NbPt3 in No. 221, ε_[001] = +0.75%, uniaxial by DFT-r2SCAN → density 17.91 g/cm³, mean distance to the nearest neighbour 2.802 Å, shortest distance from Nb to its first shell of neighbours 2.802 Å, longest distance from Nb to its first shell of neighbours 2.817 Å, mean transverse strain -0.279 %
RuAg7 in No. 139 by DFT-PBEsol → density 10.94 g/cm³, mean distance to the nearest neighbour 2.839 Å, lattice constant a 5.679 Å, lattice constant c 8.057 Å, mean distance from the Ru site to its 12 nearest neighbours 2.842 Å
Ca3CrN3 in No. 63 by DFT-PBEsol → density 3.388 g/cm³, mean distance to the nearest neighbour 2.029 Å, lattice constant a 8.311 Å, lattice constant b 10.12 Å, lattice constant c 4.996 Å, mean distance from the Cr site to its 3 nearest neighbours 1.762 Å [experiment: a = 8.503, b = 10.284, c = 5.032 Å (diffraction, on the paper's own axes)]
Ni3Tl2SeS in No. 160 by DFT-PBEsol → density 9.664 g/cm³, mean distance to the nearest neighbour 2.337 Å, lattice constant a 5.435 Å, lattice constant c 14.02 Å, mean distance from the Ni site to its 2 nearest neighbours 2.210 Å